According to MACE-MPA-0 (machine-learned potential), La2ScAlO6 [R-3] has a G_Hill of 69.50 GPa, a Hill Young's modulus EH of 183.9 GPa, a maximum zone-centre vibrational frequency of the computational cell of 677.9 cm-1, a Voigt-Reuss-Hill Poisson ratio ν_VRH of 0.323, a polycrystalline longitudinal sound velocity of 6.638 km s⁻¹ and a transverse sound velocity vt of the polycrystalline aggregate of 3.391 km s⁻¹.
According to r2SCAN meta-GGA, Ba3Be3AsP2H3 [R3] has a G_Hill of 44.70 GPa, a Hill Young's modulus EH of 107.3 GPa, an excess enthalpy over a mechanical mixture of P3m1 BaBePH and P3m1 BaBeAsH of -0.029 meV/atom, a Voigt-Reuss-Hill Poisson ratio ν_VRH of 0.201, a polycrystalline longitudinal sound velocity of 5.147 km s⁻¹ and a transverse sound velocity vt of the polycrystalline aggregate of 3.149 km s⁻¹.
According to MACE-MPA-0 (machine-learned potential), Sc2Pt10SbAs [I4/mmm] has a G_Hill of 59.20 GPa, a Hill Young's modulus EH of 159.5 GPa, a maximum zone-centre vibrational frequency of the computational cell of 242.6 cm-1, an excess enthalpy over a mechanical mixture of P4/mmm ScPt5Sb and P4/mmm ScPt5As of 17.96 meV/atom, a Voigt-Reuss-Hill Poisson ratio ν_VRH of 0.347 and a polycrystalline longitudinal sound velocity of 4.046 km s⁻¹.
At the SevenNet-l3i5 (machine-learned potential) level, MoPt3Ni3 [P63/m] shows a G_Hill of 27.52 GPa, a Hill Young's modulus EH of 78.00 GPa, an elastic modulus C11 of 213.3 GPa, an elastic modulus C12 of 157.5 GPa, an elastic modulus C13 of 103.3 GPa and an elastic modulus C33 of 252.3 GPa.
At the PET-OMat-S (machine-learned potential) level, YPt2Ni3 [P6/mmm] shows a G_Hill of 68.20 GPa, a Hill Young's modulus EH of 178.9 GPa, an elastic modulus C11 of 242.2 GPa, an elastic modulus C12 of 123.8 GPa, an elastic modulus C13 of 95.53 GPa and an elastic modulus C33 of 310.8 GPa.
At the PET-MAD-S 1.6 (machine-learned potential) level, YCu4Zn2 [I4/mmm] shows a G_Hill of 40.52 GPa, a Hill Young's modulus EH of 107.1 GPa, an elastic modulus C11 of 160.0 GPa, an elastic modulus C12 of 92.68 GPa, an elastic modulus C13 of 53.50 GPa and an elastic modulus C33 of 183.3 GPa.
According to HSE06 hybrid DFT, Sr3Pt [P6322] has a G_Hill of 11.80 GPa, a Hill Young's modulus EH of 29.65 GPa, an elastic modulus C11 of 34.06 GPa, an elastic modulus C12 of 12.58 GPa, an elastic modulus C13 of 12.59 GPa and an elastic modulus C33 of 39.85 GPa.
At the PET-OMAD-S (machine-learned potential) level, Hf3C2N [P-3m1] shows a G_Hill of 169.0 GPa, a Hill Young's modulus EH of 410.8 GPa, an elastic modulus C11 of 458.7 GPa, an elastic modulus C12 of 123.2 GPa, an elastic modulus C13 of 143.4 GPa and an elastic modulus C33 of 431.1 GPa.
According to MACE-MPA-0 (machine-learned potential), Ba2N6BrCl [Pm] has a G_Hill of 19.69 GPa, a Hill Young's modulus EH of 51.17 GPa, a maximum zone-centre vibrational frequency of the computational cell of 2213 cm-1, an excess enthalpy over a mechanical mixture of P21/m BaN3Cl and P21/m BaN3Br of 5.208 meV/atom, a Voigt-Reuss-Hill Poisson ratio ν_VRH of 0.299 and a polycrystalline longitudinal sound velocity of 4.282 km s⁻¹.
According to SevenNet-0 (machine-learned potential), Ce3SnS8 [Pm-3m] has a G_Hill of 7.53 GPa, a Hill Young's modulus EH of 21.80 GPa, a maximum zone-centre vibrational frequency of the computational cell of 263.1 cm-1 and a Voigt-Reuss-Hill Poisson ratio ν_VRH of 0.448.
At the Stillinger-Weber (force field) level, Zn6S2TeSe3 [P1] shows a G_Hill of 33.48 GPa, a Hill Young's modulus EH of 87.83 GPa, a maximum zone-centre vibrational frequency of the computational cell of 433.6 cm-1, an excess enthalpy over a mechanical mixture of Cc Zn3SSe2 and Cc Zn3STe2 of 11.04 meV/atom, a Voigt-Reuss-Hill Poisson ratio ν_VRH of 0.311 and a polycrystalline longitudinal sound velocity of 4.956 km s⁻¹.
According to PET-MAD-S 1.6 (machine-learned potential), rock-salt barium telluride [Fm-3m] has a G_Hill of 18.33 GPa, a Hill Young's modulus EH of 45.65 GPa, an elastic modulus C11 of 71.77 GPa, an elastic modulus C12 of 8.94 GPa, an elastic modulus C44 of 12.57 GPa and a Voigt-Reuss-Hill Poisson ratio ν_VRH of 0.245.
At the SevenNet-l3i5 (machine-learned potential) level, strontium orthosilicate [P21/m] shows a G_Hill of 22.67 GPa, a Hill Young's modulus EH of 60.55 GPa, a Voigt-Reuss-Hill Poisson ratio ν_VRH of 0.335, a polycrystalline longitudinal sound velocity of 4.708 km s⁻¹, a transverse sound velocity vt of the polycrystalline aggregate of 2.343 km s⁻¹ and a θD from elastic constants of 314.9 K.
At the HSE06 hybrid DFT level, AuAlSe2 [C2/m] shows a G_Hill of 23.84 GPa, a Hill Young's modulus EH of 64.03 GPa, a Voigt-Reuss-Hill Poisson ratio ν_VRH of 0.343, a polycrystalline longitudinal sound velocity of 3.802 km s⁻¹, a transverse sound velocity vt of the polycrystalline aggregate of 1.859 km s⁻¹ and a θD from elastic constants of 218.7 K.
According to PET-OMAD-S (machine-learned potential), LuSeH [P-6m2] has a G_Hill of 49.17 GPa, a Hill Young's modulus EH of 125.1 GPa, an elastic modulus C11 of 147.0 GPa, an elastic modulus C12 of 58.34 GPa, an elastic modulus C13 of 61.65 GPa and an elastic modulus C33 of 167.4 GPa.
According to PET-OMat-S+D3(BJ) (machine-learned potential), Cu4In4Te3SeS4 [P1] has a G_Hill of 20.45 GPa, a Hill Young's modulus EH of 54.95 GPa, a maximum zone-centre vibrational frequency of the computational cell of 321.7 cm-1, an excess enthalpy over a mechanical mixture of P1 CuInSeS and P1 CuInTeS of 2.931 meV/atom, a Voigt-Reuss-Hill Poisson ratio ν_VRH of 0.344 and a polycrystalline longitudinal sound velocity of 3.931 km s⁻¹.
According to PET-OMat-S (machine-learned potential), AuSnInSe3 [Cmcm] has a G_Hill of 15.43 GPa, a Hill Young's modulus EH of 40.44 GPa, a Voigt-Reuss-Hill Poisson ratio ν_VRH of 0.310, a polycrystalline longitudinal sound velocity of 2.854 km s⁻¹, a transverse sound velocity vt of the polycrystalline aggregate of 1.498 km s⁻¹ and a θD from elastic constants of 166.6 K.
At the DFT (PBEsol) level, SrCaWO5 [P1] shows a G_Hill of 23.95 GPa, a Hill Young's modulus EH of 64.43 GPa, a maximum zone-centre vibrational frequency of the computational cell of 813.2 cm-1, an excess enthalpy over a mechanical mixture of C2 Ca2WO5 and C2 Sr2WO5 of 10.63 meV/atom, a Voigt-Reuss-Hill Poisson ratio ν_VRH of 0.345 and a polycrystalline longitudinal sound velocity of 4.449 km s⁻¹.
According to SevenNet-0 (machine-learned potential), Y6NiPt3Ag6 [P-6] has a G_Hill of 21.41 GPa, a Hill Young's modulus EH of 59.02 GPa, a maximum zone-centre vibrational frequency of the computational cell of 169.2 cm-1, an excess enthalpy over a mechanical mixture of P-62m Y3Pt2Ag3 and P-62m Y3Ni2Ag3 of 0.901 meV/atom, a Voigt-Reuss-Hill Poisson ratio ν_VRH of 0.378 and a polycrystalline longitudinal sound velocity of 3.563 km s⁻¹.
At the MACE-MPA-0 (machine-learned potential) level, half-Heusler ZrCoBi shows a G_Hill of 66.86 GPa, a Hill Young's modulus EH of 174.7 GPa, an elastic modulus C11 of 265.5 GPa, an elastic modulus C12 of 92.62 GPa, an elastic modulus C44 of 56.27 GPa and a Voigt-Reuss-Hill Poisson ratio ν_VRH of 0.306. Experiment gives it a Poisson's ratio of 0.278 (polycrystal, 295 K, ultrasonic speeds of sound).
According to MACE-MPA-0 (machine-learned potential), HfZr2N [Immm] has a G_Hill of 58.28 GPa, a Hill Young's modulus EH of 150.7 GPa, a Voigt-Reuss-Hill Poisson ratio ν_VRH of 0.293, a polycrystalline longitudinal sound velocity of 4.822 km s⁻¹, a transverse sound velocity vt of the polycrystalline aggregate of 2.609 km s⁻¹ and a θD from elastic constants of 329.7 K.
At the PET-OMat-S (machine-learned potential) level, Sn2Ge8S2Te7Se [Pm] shows a G_Hill of 17.26 GPa, a Hill Young's modulus EH of 43.36 GPa, a maximum zone-centre vibrational frequency of the computational cell of 227.5 cm-1, a Voigt-Reuss-Hill Poisson ratio ν_VRH of 0.256, a polycrystalline longitudinal sound velocity of 3.065 km s⁻¹ and a transverse sound velocity vt of the polycrystalline aggregate of 1.755 km s⁻¹.
At the r2SCAN meta-GGA level, Rb2PdBr2ClI [Amm2] shows a G_Hill of 6.69 GPa, a Hill Young's modulus EH of 16.78 GPa, an excess enthalpy over a mechanical mixture of Amm2 Rb2PdCl3I and Amm2 Rb2PdBr3I of 1.587 meV/atom, a Voigt-Reuss-Hill Poisson ratio ν_VRH of 0.254, a polycrystalline longitudinal sound velocity of 2.336 km s⁻¹ and a transverse sound velocity vt of the polycrystalline aggregate of 1.341 km s⁻¹.
At the rVV10 level, AsTeS2 [P1] shows a G_Hill of 5.00 GPa, a Hill Young's modulus EH of 13.19 GPa and a Voigt-Reuss-Hill Poisson ratio ν_VRH of 0.319.
According to PET-MAD-S 1.6 (machine-learned potential), Mg3Ta2TiOs6 [Cmmm] has a G_Hill of 91.27 GPa, a Hill Young's modulus EH of 232.3 GPa, a maximum zone-centre vibrational frequency of the computational cell of 350.7 cm-1, an excess enthalpy over a mechanical mixture of P4/mmm MgTaOs2 and P4/mmm MgTiOs2 of -8.360 meV/atom, a Voigt-Reuss-Hill Poisson ratio ν_VRH of 0.273 and a polycrystalline longitudinal sound velocity of 4.463 km s⁻¹.
At the HSE06 hybrid DFT level, K5RbAu2Br4 [C2] shows a G_Hill of 6.78 GPa, a Hill Young's modulus EH of 17.21 GPa, an excess enthalpy over a mechanical mixture of Immm Rb3AuBr2 and Immm K3AuBr2 of 1.795 meV/atom, a Voigt-Reuss-Hill Poisson ratio ν_VRH of 0.269, a polycrystalline longitudinal sound velocity of 2.466 km s⁻¹ and a transverse sound velocity vt of the polycrystalline aggregate of 1.386 km s⁻¹.
At the PET-OMAD-S (machine-learned potential) level, CsRbAuCl [R3m] shows a G_Hill of 5.61 GPa, a Hill Young's modulus EH of 14.66 GPa, an elastic modulus C11 of 19.35 GPa, an elastic modulus C12 of 6.63 GPa, an elastic modulus C13 of 10.88 GPa and an elastic modulus C33 of 19.75 GPa.
According to SevenNet-l3i5 (machine-learned potential), PtCu4 [I4/mmm] (remark: doubtful: it relaxed to a cell whose proportions differ from the given one's by over 8%) has a G_Hill of 50.87 GPa, a Hill Young's modulus EH of 138.2 GPa, an elastic modulus C11 of 235.9 GPa, an elastic modulus C12 of 117.5 GPa, an elastic modulus C13 of 150.1 GPa and an elastic modulus C33 of 170.0 GPa.
At the PET-MAD-S 1.6+D3(BJ) (machine-learned potential) level, Sr4Si3GeF4 [Pm] shows a G_Hill of 34.99 GPa, a Hill Young's modulus EH of 88.80 GPa, a maximum zone-centre vibrational frequency of the computational cell of 393.3 cm-1, an excess enthalpy over a mechanical mixture of R-3m SrGeF and R-3m SrSiF of 1.786 meV/atom, a Voigt-Reuss-Hill Poisson ratio ν_VRH of 0.269 and a polycrystalline longitudinal sound velocity of 5.228 km s⁻¹.
According to MACE-MPA-0 (machine-learned potential), MnPb2 [I4/mcm] (remark: not the ground state) has a G_Hill of 15.82 GPa, a Hill Young's modulus EH of 42.42 GPa, an elastic modulus C11 of 63.59 GPa, an elastic modulus C12 of 35.91 GPa, an elastic modulus C13 of 33.19 GPa and an elastic modulus C33 of 67.58 GPa.
According to EAM (force field), L10 AuCu [P4/mmm] has a G_Hill of 33.52 GPa, a Hill Young's modulus EH of 92.21 GPa, an elastic modulus C11 of 193.2 GPa, an elastic modulus C12 of 93.80 GPa, an elastic modulus C13 of 116.1 GPa and an elastic modulus C33 of 118.5 GPa. As measured, AuCu (fcc, Fm-3m) has a Young's modulus of 102.97 GPa (polycrystal).
According to MACE-MPA-0 (machine-learned potential), TaW2Sn [Ama2] has a G_Hill of 87.00 GPa, a Hill Young's modulus EH of 236.5 GPa, a maximum zone-centre vibrational frequency of the computational cell of 182.3 cm-1, an excess enthalpy over a mechanical mixture of Pm-3n W3Sn and Pm-3n Ta3Sn of -63.81 meV/atom, a Voigt-Reuss-Hill Poisson ratio ν_VRH of 0.359 and a polycrystalline longitudinal sound velocity of 4.966 km s⁻¹.